1. GaSbSSe3 [#1]: r²SCAN+D3(BJ)-ATM electron effective mass m* 0.77 mₑ
2. Ga2ScMg [#123]: HISS density of states within about 0.2 eV of the Fermi energy 0.215 states/eV per atom, Hill-averaged shear modulus GH 63.78 GPa, E_VRH 149.2 GPa, single-crystal elastic constant C11 147.9 GPa, single-crystal elastic constant C12 24.49 GPa, single-crystal elastic constant C13 42.82 GPa
3. chalcopyrite magnesium silicon arsenide: r²SCAN+D3(BJ) cell volume per atom 23.0 Å³ per atom
4. dilanthanum triselenide [#167]: PBEsol (remark: without LO-TO splitting) top zone-centre optical mode 176 cm⁻¹
5. AlGa3N3Sb [#8], +2.4% biaxial strain in the (001) plane: PET-OMat-S (machine-learned potential) strain energy Es 8.652 meV/atom, mean in-plane stress (negative in compression) 3.648 GPa
6. CuNCO [#63]: LDA cell volume per atom 11.8 Å³ per atom
7. CuV7 [#229]: MACE-MPA-0 (machine-learned potential) aggregate compressional wave velocity VP 5.903 km s⁻¹, isotropic aggregate VS 2.746 km s⁻¹, Debye temperature derived from elastic moduli 390.9 K
8. Cu2SiS3 [#36]: HSE06 calculated min. direct gap 2.608 eV; vs experimental value: Cu2SiS3 (Cc): band gap 2.56 eV (powder)
9. Al2GaBSb4 [#6]: r2SCAN ΔHf -0.02 eV atom⁻¹
10. palladium, -0.75% biaxial strain in the (111) plane: LDA cell volume per atom 14.0 Å³ per atom; vs experimental value: unstrained Pd (Fm-3m): volume 14.75 Å³/atom (diffraction)
11. GaTiSi [#63]: PET-OMAD-S (machine-learned potential) Hill-averaged shear modulus GH 85.46 GPa, E_VRH 206.8 GPa, Voigt-Reuss-Hill Poisson ratio ν_VRH 0.210, aggregate compressional wave velocity VP 6.510 km s⁻¹, isotropic aggregate VS 3.945 km s⁻¹, Debye temperature derived from elastic moduli 530.0 K
12. Mg2TeSe [#115]: r2SCAN ρ 3.560 g cm⁻³, avg. NN distance rNN 2.647 Å, Te–neighbour distance averaged over the 4 closest atoms 2.765 Å, Se–neighbour distance averaged over the 4 closest atoms 2.607 Å
13. Ca2Si [Fm-3m], +4.5% uniaxial strain along [001]: M05 calculated min. direct gap 1.627 eV; vs experimental value: unstrained Ca2Si (Pnma): band gap 0.9 eV (298 K, from conductivity slope or optical absorption edge, not stated which)
14. CdTlNaSe2 [#12]: PET-OMAD-S (machine-learned potential) ΔHf -0.64 eV atom⁻¹
15. palladium diantimonide [#58], +2.4% uniaxial strain along [010]: r2SCAN largest Sb–ligand distance in the first coordination shell 2.883 Å, avg. transverse strain εT -0.668 %
16. PtSnS3Te [#156]: r²SCAN+rVV10 cell volume per atom 22.9 Å³ per atom
17. Ca4NAsTe [#63]: SOGGA11 calculated min. direct gap 1.244 eV
18. Sn2Au [#166]: optB88-vdW calculated VBM–CBM gap 0.00 eV; vs experimental value: Sn2Au (Pbca): band gap 0 eV (a metal, no gap)
19. InGaSb2 [Cm]: optB88-vdW (remark: doubtful: it includes the strain energy of another functional's geometry) ΔHf -0.09 eV atom⁻¹
20. YHSSe [#11]: LDA harmonic mean of the directional hole effective masses 0.496 mₑ
21. Na2WO4 [Fd-3m]: PET-MAD-S 1.6 (machine-learned potential) cell volume per atom 13.3 Å³ per atom; vs experimental value: volume 13.59 Å³/atom (298 K, diffraction)
22. Al4CuRu [#166]: rMS-RPBEl calculated VBM–CBM gap 0.00 eV
23. BaNi2Si2N [I4/mmm]: r²SCAN+rVV10 density of states within about 0.2 eV of the Fermi energy 0.419 states/eV per atom
24. MgSrS2O8 [#148]: r2SCAN electron effective mass m* 0.48 mₑ